crystal & space group & case & theory & result & experiment \\
\hline
L12 PdCu3 & Pm-3m & started as P4/mmm (form 2) & GGA-PBE & volume 12.9 Å³/atom & volume 12.56 Å³/atom (diffraction) \\
monoclinic TiNbGe$_2$Si$_2$ & C2 & sheared by +1.5% between the [010] and [100] axes & GGA-PBEsol & density of states within about 0.2 eV of the Fermi level 0.280 states/eV per atom; energy relative to the unstrained cell 1.214 meV/atom; shear stress 1.752 GPa & - \\
triclinic Hf$_3$ZrTi$_2$N$_6$ & P-1 & biaxially strained by +1.6% in the (001) plane & r2SCAN meta-GGA & longest distance from N to its first shell of neighbours 2.281 Å; strain normal to the (001) plane -1.207 % & - \\
rock-salt SrSe & Fm-3m & at 2 GPa & optB88-vdW & calculated smallest direct gap 3.022 eV & SrSe (NaCl structure, Fm-3m) at ambient pressure: smallest direct gap 4.47 eV (2 K, at X) \\
Cu2CdSnO4 & P-3m1 & at 8 GPa & PBE+U+D3(BJ) & magnetic moment 0.00 μB/atom & - \\
IrCuAl2 & P4/mmm & - & PET-OMat-S (machine-learned potential) & volume 13.5 Å³/atom & - \\
monoclinic Sn$_3$SiO$_8$ & P2 & +1% axial strain in the [100] direction & GGA-PBEsol & longest distance from O to its first shell of neighbours 2.090 Å; mean transverse strain -0.343 % & - \\
orthorhombic MgCd$_3$S$_2$Se$_2$ & Amm2 & biaxially strained by -2.4% in the (010) plane & revPBE+D3(BJ) & hole mass (harmonic mean over directions) 0.337 m_e & - \\
hexagonal InGaS$_2$ & P-6m2 & - & DFT-LDA & electron effective mass 0.15 m_e & - \\
VNbCN & P3m1 & +3% biaxial strain in the (0001) plane, other dimensions held & SCAN & density of states within about 0.2 eV of the Fermi level 0.583 states/eV per atom; mean Fermi velocity 3.375 10⁵ m/s; energy relative to the unstrained cell 38.16 meV/atom; mean in-plane stress, positive in tension 19.94 GPa & - \\
α-MoB2 & P6/mmm & on the lattice of TaB2 & GGA-PBE & calculated band gap 0.00 eV & unstrained MoB2 (hexagonal, P6/mmm): band gap 0 eV (metallic, no gap) \\
W$_2$Se$_3$Te & - & atomically thin sheet, biaxial in-plane strain ε = +1% & MACE-MPA-0+D3(BJ) (machine-learned potential) & energy relative to the unstrained cell 2.841 meV/atom; mean in-plane stress, positive in tension 1.388 N/m & - \\